[MACE-MPA-0 (machine-learned potential)] L12 AuCu3 [Pm-3m]: energy of formation = 0.0 eV/atom; vs experiment: formation enthalpy = -26.8 kJ/mol (L12)
[PBE+D3(BJ)] wurtzite CdSe: energy of formation = -0.5 eV/atom; vs experiment: formation enthalpy = -136 kJ/mol (hexagonal)
[DFT (PBE)] roquesite (CuInS2): energy of formation = -0.5 eV/atom; vs experiment: formation enthalpy = -222 kJ/mol, or -0.574 eV per atom (give or take 0.034, from 902 to 1,110 K, by Knudsen-cell mass spectrometry)
[r2SCAN meta-GGA] fluorite-type BaF2 (remark: doubtful: it includes the strain energy of another functional's geometry): energy of formation = -4.2 eV/atom; vs experiment: formation enthalpy = -1207.1 kJ/mol (298 K)
[r2SCAN meta-GGA] Ag2In5 [No. 12] (remark: doubtful: it includes the strain energy of another functional's geometry): energy of formation = 0.0 eV/atom
[r2SCAN meta-GGA] ordered In0.75Al0.125Ga0.125P0.25Sb0.75 [No. 44]: energy of formation = -0.2 eV/atom
[MACE-MPA-0 (machine-learned potential)] MgBe5B4O12 [No. 10]: energy of formation = -2.5 eV/atom
[r2SCAN+SOC] ordered Mo0.5W0.5GeSi [No. 109] (remark: doubtful: it includes the strain energy of another functional's geometry): energy of formation = -0.1 eV/atom
[DFT (PBEsol)] ordered Ga0.5Al0.5Sb0.5As0.5 [No. 24]: energy of formation = -0.2 eV/atom
[r2SCAN+SOC] TaW2Mo2C5 [No. 156]: energy of formation = -0.2 eV/atom
[DFT (PBEsol)] HfO2 [No. 137]: energy of formation = -3.5 eV/atom; vs experiment: HfO2 (phase not stated): formation enthalpy = -1118 kJ/mol, or -3.8609 eV/atom
[r2SCAN+rVV10] B20 NiSi [No. 198] (remark: doubtful: it includes the strain energy of another functional's geometry): energy of formation = -0.4 eV/atom; vs experiment: NiSi (Pnma): formation enthalpy = -20.6 kcal/mol (298 K)
[DFT-LDA] ordered TiGe0.5Si0.5O4 [No. 5]: energy of formation = -2.9 eV/atom
[DFT-LDA] Li2LuCl5 [No. 87]: energy of formation = -2.2 eV/atom
[DFT (PBEsol)] TiPt2Te2Se4, sheet: energy of formation = -0.5 eV/atom
[SevenNet-0 (machine-learned potential)] CaGe [No. 63]: energy of formation = -0.7 eV/atom
[r2SCAN meta-GGA] Mg2PbO4 [No. 227] (remark: doubtful: it includes the strain energy of another functional's geometry): energy of formation = -2.2 eV/atom
[DFT (PBE)] IrMoO5 [No. 38]: energy of formation = -1.3 eV/atom
[PET-MAD-S 1.6 (machine-learned potential)] NbWTe4 [No. 8], 2D slab, 1 monolayer (remark: doubtful: it includes the strain energy of another functional's geometry): energy of formation = -0.3 eV/atom
[DFT (PBEsol)] Re3MoTe8 [Pm] (remark: doubtful: it includes the strain energy of another functional's geometry): energy of formation = -0.1 eV/atom
[DFT-LDA] ordered Sc0.5In0.5N [No. 123] (remark: doubtful: it includes the strain energy of another functional's geometry): energy of formation = -1.1 eV/atom
[PET-MAD-S 1.6 (machine-learned potential)] NbV2C3 [No. 71]: energy of formation = -0.6 eV/atom
[DFT (PBE)] ordered PdTe0.5Se0.5S [No. 4] (remark: doubtful: it includes the strain energy of another functional's geometry): energy of formation = -0.2 eV/atom
[r2SCAN+D3(BJ)-ATM] WMoSe4 [Pmmn], sheet, 1 layer: energy of formation = -0.6 eV/atom